crystal, symmetry, case, experiment, theory, remark, bulk modulus B [GPa]
KRhTe2, "P-3m1, no. 164", -, -, MACE-MPA-0 (machine-learned potential), -, 44
Ba2EuCaMg2, "I4/mmm, no. 139", -, -, DFT (PBEsol), not the ground state, 16
AgSr2LaSe4, "P2/m, no. 10", -, -, PET-OMat-S (machine-learned potential), -, 45
Zr2InC, "R-3m, no. 166", -, Zr2InC (MAX 211): bulk modulus 127 GPa (anvil cell compression), MACE-MPA-0 (machine-learned potential), -, 111
marcasite-type iron diselenide, "Pnnm, no. 58", at 8 GPa, "FeSe2 (marcasite-type orthorhombic, Pnnm) at ambient pressure: bulk modulus 114.1 GPa (single crystal, 300 K, single-crystal X-ray microdiffraction in diamond anvil cell)", r2SCAN meta-GGA, -, 163
RhNiSi4, "R-3m, no. 166", -, -, PET-OMAD-S (machine-learned potential), -, 158
RuRhP, F-43m, -, -, PET-OMAD-S (machine-learned potential), -, 212
Nb5Ge, "Cmmm, no. 65", -, -, PET-OMat-S (machine-learned potential), -, 167
Sr2ZrSnO6, "C2/m, no. 12", -, -, rigid-ion Morse (force field), -, 156
AcAg2BSe2S2, "C2, no. 5", -, -, DFT (PBEsol), -, 70
Cs2BaCd2O4, C2/m, -, -, MACE-MPA-0+D3(BJ) (machine-learned potential), -, 39
CsAuMgTe2, Cmme, -, -, MACE-MPA-0 (machine-learned potential), -, 17
ordered Ga0.2Al0.8As0.2Sb0.8, "R3m, no. 160", -, -, r2SCAN meta-GGA, -, 57
Hf2CSb, "P63/mmc, no. 194", -, -, MACE-MPA-0 (machine-learned potential), -, 174
Cs2PtI2Br2, "Pmm2, no. 25", -, -, DFT (PBEsol), -, 9
SrAcGaO4, I4mm, -, -, SevenNet-0+D3(BJ) (machine-learned potential), -, 144